At the DFT (r2SCAN) level, rhombohedral WSc$_{6}$O$_{12}$ in R$\bar{3}$ shows a phononic thermal conductivity κ$_{ph}$ parallel to the crystallographic a axis at 300 K from the BTE at the r2SCAN level of 5.41 W/(m·K), a BTE-calculated b-direction phonon thermal conductivity κ$_{ph}$ at 300 K in r2SCAN of 5.41 W/(m·K), a lattice contribution to the c-axis thermal conductivity at 300 K from Boltzmann transport theory at the r2SCAN level of 7.08 W/(m·K), a phonon mean free path at 50% cumulative lattice thermal conductivity at 300 K (BTE, r2SCAN) of 53.1 nm, an isotopically pure average lattice thermal conductivity at 300 K (r2SCAN, BTE) of 5.97 W/(m·K) and a four-phonon contribution to the total scattering rate of heat-carrying phonons at 300 K (BTE, r2SCAN) of 8.0 %. At the r²SCAN+U level, tetragonal NaFeO$_{2}$ (sodium ferrite) in I$\bar{4}$2d shows a formation energy per atom of -1.78 eV atom⁻¹. In the lab, NaFeO2 (orthorhombic, Pna21) shows a formation enthalpy of -698.3 kJ/mol, or -1.809 eV/atom (298 K). At the r²SCAN+rVV10 level, tetragonal Al$_{2}$SiTe (211) in I$\bar{4}$2d shows a specific surface energy of 0.89 J/m^2. At the r²SCAN+U level, TbGaO3 in Pnma shows a mass per unit volume of 8.33 g/cm^3 and an energy above the convex hull of competing phases of 24 meV atom⁻¹. At the r²SCAN disordered spins level, hexagonal Fe$_{6}$HfGe$_{6}$ in P6/mmm (transition: Néel) shows a MFA antiferromagnetic ordering temperature T_N from disordered magnetic moments of 1867 K. At the DFT (r2SCAN) level, hexagonal AlTa$_{4}$C$_{3}$ in P6$_{3}$/mmc shows a mass per unit volume of 12.78 g/cm^3, an energy above the convex hull of competing phases of 4 meV atom⁻¹, an E$_{coh}$ of 7.94 eV atom⁻¹ and an electronic density of states at the Fermi level N(E$_{F}$) of 0.35 per eV per atom. As measured, AlTa4C3 (P63/mmc) has a density of 12.92 g/cm³ (α, theoretical density from lattice parameters). At the r²SCAN+rVV10 level, tetragonal BiMgCa in I4/mmm shows a net spin moment of 0.00 Bohr magnetons per atom. At the hybrid DFT (HSE06) level, cubic TiOS in P2$_{1}$3 shows a calculated smallest direct band-gap energy E$_{g}$,dir of 2.86 eV. According to PBE0, of the electrons alone, at long wavelengths, orthorhombic Dy$_{4}$BaRaO$_{8}$ in Pmc2$_{1}$ has an optical anisotropy Δn of 0.031 and an index of refraction (n) of 1.964. According to DD-r²SCANH with spin-orbit coupling, beta-Y2Si2O7 in C2/m has a DD-r²SCANH E$_{g}$(min. direct) − E$_{g}$(fundamental) of 0.00 eV. At the DFT (r2SCAN) level, rhombohedral Co$_{15}$Mn$_{2}$La$_{2}$ in R$\bar{3}$m shows a maximum local magnetic moment of 3.53 μ_B, a saturation magnetisation μ_0M_s of 1.44 T, a magnitude of the spin polarisation P at the Fermi energy of 43 % and an energy gain of the FM state over the most stable alternative spin configuration of 90 meV per magnetic atom. According to hybrid DFT (HSE06), cubic BaSnO3 in Pm-3m has a calculated smallest direct band-gap energy E$_{g}$,dir of 3.08 eV. In the lab, it shows a smallest direct gap of 3.57 eV (cubic perovskite, single crystal, 300 K, STEM-EELS).